DFT results

GGA-PBEsol gives Cd1 S3 Zn2 (Cc, monoclinic) an atomic volume of 21 Å^3/atom.

HSE predicts that Al5 N6 Sc1 (P3m1, trigonal) ((0001) biaxial strain, ε = -3%) has a theoretical band-gap energy of 4.1 eV.

PET-MAD-S 1.6 (machine-learned potential) gives Cd1 Mg3 S4 (P-43m, cubic) an atomic volume of 23 Å^3/atom.

r²SCAN predicts that Ca1 O6 Rh2 (P-31m, trigonal) (remark: doubtful) has an E_form of -1.3 eV/atom.

GGA-PBEsol predicts that Cl1 Cs1 F6 (R-3, rhombohedral) (remark: doubtful) has a hole effective mass mh* harmonically averaged over directions of 4.214 m₀.

HSE12s predicts that C3 N1 Ru2 Ti2 (Cmmm, orthorhombic) has a DOS within ~0.2 eV of EF of 0.384 states/eV per atom.

MACE-MPA-0 (machine-learned potential) gives Cl6 K2 La1 Rb1 (R3, rhombohedral) an atomic volume of 37 Å^3/atom.

HSE predicts that Sc1 Ta3 (P6_3/mmc, hexagonal) has an atomic volume of 20 Å^3/atom.

HSE predicts that MoNi3 (Pm-3n) has an atomic volume of 12 Å^3/atom. Experimentally, MoNi3 (Pmmn) has a volume of 11.90 Å³/atom (diffraction).

optB88-vdW gives Fe3 Ge1 (Fm-3m, cubic) an atomic volume of 12 Å^3/atom. When Fe3 Ge1 (P63/mmc) is measured, the volume is 12.21 Å³/atom (diffraction).

GGA-PBEsol predicts that Cu2ZrSe3 (C2/m) (remark: doubtful: two programs disagree under PBEsol) has a conduction-band effective mass of 0.89 m₀.

HSE gives CdZn2Te3 (Cc) (-1.5% biaxial strain in the (001) plane) a theoretical direct band gap of 1.986 eV.

HSE gives Al3 In1 P3 Sb1 (Pmm2, orthorhombic) an E_form of -0.5 eV/atom.

PET-OMat-S (machine-learned potential) predicts that Cd5 Se4 Te1 (R3m, rhombohedral) (remark: without LO-TO splitting) has a highest-frequency Γ mode without LO–TO splitting of 184 cm^-1.

GGA-PBEsol gives Al2 Ga3 P3 Sb2 (Imm2, orthorhombic) a conduction-band effective mass of 0.38 m₀.

GGA-PBEsol gives Au1 Cu1 Nb2 V1 (I4mm, tetragonal) (remark: doubtful: it relaxed to a cell whose proportions differ from the given one's by over 8%) a DOS within ~0.4 eV of EF of 0.700 states/eV per atom and a Nb2VAu2–Nb2VCu2 mixing energy (I4/mmm endmembers as reference) of -20.02 meV/atom.